Formula & Symmetry & System & Theory & Volume [Å³/atom] & experimental value \\
\hline
ScAlN$_{2}$ (scandium aluminum nitride) & P3m1, trigonal & ε$_{biax}$ = +1.2% in the (0001) plane & PET-OMAD-S (machine-learned potential) & 12.3 & - \\
Ca2As & I4/mmm & - & DFT (PBEsol) & 26.4 & - \\
rhombohedral Al$_{4}$C$_{3}$ & - & uniaxial strain ∥ [0001]: +0.8% & DFT (PBEsol) & 11.5 & unstrained Al4C3 (R-3m): volume = 11.42 Å³/atom (diffraction) \\
B1 ZrC & - & ε$_{biax}$ = +1.5% in the (001) plane & DFT (r2SCAN) & 13.4 & unstrained ZrC (Fm-3m): volume = 12.98 Å³/atom (298 K, diffraction) \\
TiSi$_{3}$C$_{4}$ & P-4m2, tetragonal & ε$_{biax}$ = +1% in the (001) plane & DFT (PBE) & 11.4 & - \\
B2 PdCu & - & ε$_{biax}$ = +1.2% in the (001) plane & DFT (PBEsol) & 13.1 & unstrained PdCu (Pm-3m): volume = 13.34 Å³/atom (diffraction) \\
SrZn$_{2}$Sb$_{2}$ (strontium zinc antimonide) & P-3m1, trigonal & ε$_{biax}$ = +3% in the (0001) plane & PET-OMAD-S (machine-learned potential) & 27.2 & unstrained SrZn2Sb2 (P-3m1): volume = 27.06 Å³/atom (diffraction) \\
rock-salt CdTe & - & - & PET-OMAD-S (machine-learned potential) & 26.9 & CdTe (F-43m): volume = 34.01 Å³/atom (diffraction) \\
intermetallic WRu$_{2}$In & Fm-3m, cubic & - & PET-MAD-S 1.6 (machine-learned potential) & 15.5 & - \\
B1 NaBr & - & - & revTPSS & 26.9 & volume = 26.65 Å³/atom (305 K, diffraction) \\
rock-salt TaC & Fm-3m, cubic & - & DFT (PBE) & 11.1 & volume = 11.04 Å³/atom (diffraction) \\
alpha-LiAlO$_{2}$ & R-3m, rhombohedral & under 4.5 GPa & DFT (PBEsol) & 7.8 & LiAlO2 (P41212) at ambient pressure: volume = 10.43 Å³/atom (345 K, diffraction) \\
ScYAlN$_{3}$ (scandium yttrium aluminum nitride) & P3m1, trigonal & - & PET-MAD-S 1.6 (machine-learned potential) & 11.4 & - \\
CaC2-I & I4/mmm & - & DFT (PBEsol) & 15.4 & CaC2 (P-1): volume = 16.32 Å³/atom (diffraction) \\
TiNbAlC (titanium niobium aluminum carbide) & P-6m2, hexagonal & - & DFT (LDA) & 13.7 & - \\
rock-salt KCl & Fm-3m, cubic & under 8 GPa & DFT (LDA) & 22.9 & KCl (Fm-3m) at ambient pressure: volume = 30.94 Å³/atom (diffraction) \\